DFT results

[GGA-PBEsol] strontium magnesium cadmium hydride (SrMgCdH6) (P312): volume = 13.2 Å³ per atom
[SCAN+rVV10] CaSc2Au3 intermetallic (P4/mmm): volume = 20.0 Å³ per atom
[HISS] K4Na2PSb (P-6m2): volume = 34.1 Å³ per atom
[r²SCAN] vanadium boride (V3B2) (P4/mbm): volume = 9.8 Å³ per atom; vs experiment: volume = 10.02 Å³/atom (diffraction)
[DFT-LDA] ordered W0.5Mo0.5Te2 (Cmm2): volume = 24.9 Å³ per atom
[r²SCAN] LaCu2GeSi (I4mm): volume = 17.5 Å³ per atom
[PET-MAD-S 1.6 (machine-learned potential)] silver gallium selenide (AgGaSe2) (P-4m2): volume = 24.8 Å³ per atom; vs experiment: AgGaSe2 (I-42d): volume = 24.26 Å³/atom (diffraction)
[GGA-PBEsol] Hf2WPd intermetallic (P4/mmm), [110] axis strained uniaxially by +3%: volume = 18.0 Å³ per atom
[r²SCAN+D3(BJ)] Mo3SnS7Te (P3m1), [1-100] axis strained uniaxially by -0.5%: volume = 19.8 Å³ per atom
[DFT-LDA] barium calcium copper silicide (BaCaCu4Si4) (Cmmm): volume = 16.6 Å³ per atom
[PET-MAD-S 1.6 (machine-learned potential)] wurtzite GaN, under biaxial strain of +2% in the (10-10) plane: volume = 11.7 Å³ per atom; vs experiment: unstrained GaN (P63mc): volume = 11.52 Å³/atom (diffraction)
[rVV10] 2H-VSe2 (P63/mmc): volume = 21.1 Å³ per atom
[DFT-LDA] yttrium nickel germanide (YNi4Ge) (Cmmm): volume = 13.0 Å³ per atom
[rSCAN] barium aluminum bismuth oxide (Ba2AlBiO6) (Fm-3m): volume = 13.4 Å³ per atom
[Tersoff (force field)] wurtzite BeO (P63mc), +0.75% biaxial strain in the (11-20) plane: volume = 7.5 Å³ per atom; vs experiment: unstrained BeO (P63mc): volume = 6.90 Å³/atom (diffraction)
[HSE] Hf5S (C2/m): volume = 21.3 Å³ per atom
[r²SCAN] magnesium scandium iridium silicide (MgScIrSi) (F-43m): volume = 15.4 Å³ per atom
[r²SCAN] Sr2CaAu3Si6 (C2/m): volume = 21.3 Å³ per atom
[PET-MAD-S 1.6+D3(BJ) (machine-learned potential)] potassium gallium germanide (KGaGe) (P63/mmc): volume = 27.0 Å³ per atom
[GGA-PBEsol] MgZn2Al3 intermetallic (Cmmm): volume = 16.4 Å³ per atom
[CHGNet 0.3.0 (machine-learned potential)] Tl3In2Cl2Br3 (Cm), -1.2% biaxial strain in the (001) plane: volume = 36.2 Å³ per atom
[DFT-LDA] Pd2CuSn4 (R-3m), +1.6% biaxial strain in the (10-10) plane: volume = 20.4 Å³ per atom
[GGA-PBEsol] barium manganese lead germanide (BaMn2PbGe) (Cmcm) (remark: not the ground state): volume = 23.5 Å³ per atom
[PET-MAD-S 1.6 (machine-learned potential)] NaCaAt3 (P63/mmc), at 3 GPa: volume = 40.0 Å³ per atom